First-principles data

Calculations on cubic Co2 Zn11 [I$\bar{4}$3m] with GGA-PBEsol yield a cell volume per atom of 13.1 A^3/atom. In the lab, Co2 Zn11 (I-43m) shows a volume of 13.86 Å³/atom (296 K, diffraction).

Calculations on cubic Cu2 O1 [Pn$\bar{3}$m] ((111) biaxial strain, ε = +1%) with PET-MAD-S 1.6 (machine-learned potential) yield a cell volume per atom of 12.7 A^3/atom. Measurements on unstrained Cu2 O1 (Pn-3m) find a volume of 12.96 Å³/atom (diffraction).

With GGA-PBEsol, we obtain for trigonal Hf1 N3 Ti1 V1 [P3m1] a cell volume per atom of 9.7 A^3/atom.

With PET-OMat-S (machine-learned potential), we obtain for cubic ordered KTa$_{0.5}$Nb$_{0.5}$O$_3$ [Fm$\bar{3}$m] a cell volume per atom of 13.2 A^3/atom.

Calculations on HfTiGe2 [Cmmm] (+3% uniaxial strain along [010]) with vdW-DF-C09 yield a cell volume per atom of 17.6 A^3/atom.

With GGA-PBEsol, we obtain for monoclinic Al2 N7 Sc5 [C2/m] a cell volume per atom of 10.4 A^3/atom.

With rev-vdW-DF2, we obtain for hexagonal Cl1 P1 W1 [P$\bar{6}$m2] (under an applied pressure of 1 GPa) a cell volume per atom of 17.2 A^3/atom.

With GGA-PBE, we obtain for monoclinic Mg1 O6 V2 [C2/m] (under an applied pressure of 2.5 GPa) a cell volume per atom of 12.9 A^3/atom.

With GFN1-xTB (tight binding), we obtain for Chevrel-phase LiMo6Se8 [R-3] a cell volume per atom of 20.5 A^3/atom.

Calculations on rhombohedral Al6 Ga1 P7 [R3m] (uniaxial [1$\bar{1}$00] strain of +2%) with MACE-MPA-0+D3(BJ) (machine-learned potential) yield a cell volume per atom of 20.3 A^3/atom.

With GGA-PBEsol, we obtain for tetragonal In1 N5 Sc2 Y2 [I4mm] ((001) biaxial strain, ε = +2%) a cell volume per atom of 13.1 A^3/atom.

With GFN1-xTB (tight binding), we obtain for monoclinic Ni3 Pd1 Si4 [Pm] (uniaxial [010] strain of -1.2%) (remark: doubtful: it relaxed to a cell whose proportions differ from the given one's by over 8%) a cell volume per atom of 14.3 A^3/atom.